At the GGA-PBEsol level, MgCd4ZnTe6 in P3m1 (remark: without LO-TO splitting) shows a highest zone-center phonon frequency of 267 cm⁻¹. According to PET-MAD-S 1.6 (machine-learned potential), Lu2GaTe in R-3m (remark: without LO-TO splitting) has a highest zone-center phonon frequency of 168 cm⁻¹. At the GGA-PBEsol level, HgSnF6 in R-3 (at the lattice parameters of HgPbF6) (remark: without LO-TO splitting) shows a highest zone-center phonon frequency of 565 cm⁻¹. At the GGA-PBEsol level, Ba2Li3Ge in R-3m (remark: without LO-TO splitting) shows a highest zone-center phonon frequency of 313 cm⁻¹. At the r²SCAN level, CaMg2Bi2 in P-3m1 (under an applied pressure of 0.5 GPa) (remark: without LO-TO splitting) shows a highest zone-center phonon frequency of 243 cm⁻¹. According to r²SCAN, TaAu in P4/nmm (-1.2% axial strain in the [100] direction) (remark: without LO-TO splitting) has a highest zone-center phonon frequency of 184 cm⁻¹. According to PET-MAD-S 1.6 (machine-learned potential), InGa3As2Sb2 in R3m (remark: without LO-TO splitting) has a highest zone-center phonon frequency of 258 cm⁻¹. At the SevenNet-l3i5 (machine-learned potential) level, Sr2ZnO3 in Immm (remark: without LO-TO splitting) shows a highest zone-center phonon frequency of 504 cm⁻¹. According to PET-OMat-S (machine-learned potential), Ge2BiGaSe5 in Cm (remark: without LO-TO splitting) has a highest zone-center phonon frequency of 251 cm⁻¹. At the GGA-PBEsol level, BaHfS3 in C2/m (remark: without LO-TO splitting) shows a highest zone-center phonon frequency of 369 cm⁻¹. At the WC level, MgLa3O in Pm-3m (remark: without LO-TO splitting) shows a highest zone-center phonon frequency of 343 cm⁻¹. As measured, HgI (I4/mmm) has a highest zone-centre phonon of 194 cm⁻¹ (Raman and infrared spectroscopy). At the r²SCAN+D3(BJ) level, HgI in I4/mmm (remark: without LO-TO splitting) shows a highest zone-center phonon frequency of 185 cm⁻¹. At the PET-OMat-S (machine-learned potential) level, Cs2GeCl5Br in I4mm (-0.8% axial strain in the [110] direction) (remark: without LO-TO splitting) shows a highest zone-center phonon frequency of 280 cm⁻¹. At the r²SCAN level, Rh4As4Te3S in Cm (remark: without LO-TO splitting) shows a highest zone-center phonon frequency of 297 cm⁻¹. According to r²SCAN, chalcopyrite CuBSe2 (uniaxial ε_[110] = +3%, ε_⊥ = 0) (remark: without LO-TO splitting) has a highest zone-center phonon frequency of 571 cm⁻¹. According to DFT-LDA, MgCdO2 in R3m (at 4 GPa) (remark: without LO-TO splitting) has a highest zone-center phonon frequency of 604 cm⁻¹.